Simulation summary

At the DSH level, Mg2HfZrN4 (P2/m, no. 10) shows a calculated bandgap of 2.28 eV. At the HSE06 level, PtNiCuRu (Pmmm, no. 47) shows a calculated bandgap of 0.00 eV. According to HSEsol, cubic perovskite BaNbO3 (at 5 GPa) has a calculated bandgap of 0.00 eV. At the r2SCANh level, RbAgTe (P63/mmc) (on the lattice of CsAgTe) shows a calculated bandgap of 1.15 eV. According to PBEsol+D3(BJ), lithium aluminum iodide (LiAlI4) (I-4, no. 82) has a calculated bandgap of 3.60 eV. According to HSEsol, TiV3NiZn (I4/mmm, no. 139) has a calculated bandgap of 0.00 eV. At the LDA (VWN) level, FePt4Ni4 (I4/mmm, no. 139) shows a calculated bandgap of 0.00 eV. At the HISS+SOC level, PtSiS (Pca21) shows a calculated bandgap of 2.21 eV. At the DD-RSH-CAM level, Cs2POF5 (I4mm, no. 107) shows a calculated bandgap of 10.10 eV. According to MS2, Li3YSb2 (P-3m1, no. 164) has a calculated bandgap of 0.00 eV. According to sX-LDA, Zn5HgO6 (C2/m, no. 12) has a calculated bandgap of 1.28 eV. At the optB88-vdW level, YSc3InN5 (Imm2, no. 44) shows a calculated bandgap of 0.61 eV. At the HSE06 level, TiRu2Ge (Fm-3m) shows a calculated bandgap of 0.67 eV. According to DD-RSH-CAM+SOC, lanthanum copper oxytelluride (LaCuOTe) (P4/nmm, no. 129) has a calculated bandgap of 2.44 eV. Experimentally, LaCuOTe (P4/nmm) has a band gap of 2.3 eV (ZrCuSiAs type, direct). At the PBEsol level, spinel cadmium indium oxide (Fd-3m, no. 227) (+2.4% biaxial strain in the (111) plane) shows a calculated bandgap of 0.79 eV. According to HSE06, HfTi3Ga2 (P-3m1) has a calculated bandgap of 0.00 eV. According to HSE06+D3, nickel(IV) oxide (NiO2) (P6_3mc, no. 186) (-1.5% biaxial strain in the (0001) plane) has a calculated bandgap of 2.84 eV. According to r2SCAN, TaNb3B2C2 (Cm) has a calculated bandgap of 0.00 eV. At the PBEsol level, Au2HgGeS2Te2 (C2) (on the lattice of Ag2HgGeS2Te2) (remark: doubtful: the gap is so narrow that the bands may be crossed or inverted) shows a calculated bandgap of 0.11 eV. According to HSE06, scandium orthotantalate (ScTaO4) (I4_1md, no. 109) has a calculated bandgap of 4.84 eV. At the PBEsol level, Cu2Sb-type MnGeAl (P4/nmm, no. 129) shows a calculated bandgap of 0.00 eV. Measurements on MnGeAl (P4/nmm) find a band gap of 0 eV (metallic, no gap). According to r2SCANh, Cu2CdGeSe3S (P1, no. 1) has a calculated bandgap of 1.01 eV. At the HSE12+SOC level, Cd4ZnGa (P4/mmm) shows a calculated bandgap of 0.00 eV. According to rev-vdW-DF2, SiGe (Iba2) has a calculated bandgap of 0.00 eV. Experimentally, Si0.5Ge0.5 (alloy, amorphous) has an optical gap of 1.45 eV (film, hydrogenated a-Si,Ge:H, about 50 at.% Ge, glow discharge, Tauc plot). According to TM, Nb2VAu9 (P-3m1, no. 164) has a calculated bandgap of 0.00 eV. At the HSE06 level, Ti3Au (P4/mmm, no. 123) (on the lattice of Ti3Cu) shows a calculated bandgap of 0.00 eV. Experimentally, unstrained Ti3Au (A15, Pm-3n) has a band gap of 0 eV (a metal, no gap). At the AM05+SOC level, Sn2Ge5C (Cmm2) shows a calculated bandgap of 0.00 eV. At the RS-DDH level, ScIn4GaN6 (C2/m, no. 12) shows a calculated bandgap of 1.35 eV. According to N12-SX, KRbNaInF6 (F-43m, no. 216) has a calculated bandgap of 7.69 eV. According to r2SCAN, HfRh2Pd (P4/mmm, no. 123) has a calculated bandgap of 0.00 eV. According to HSE06, Ni5Si (C2/m) has a calculated bandgap of 0.00 eV. At the B3PW91 level, Rb2GeF4Br2 (I4/mmm) (+0.75% biaxial strain in the (100) plane) shows a calculated bandgap of 5.64 eV.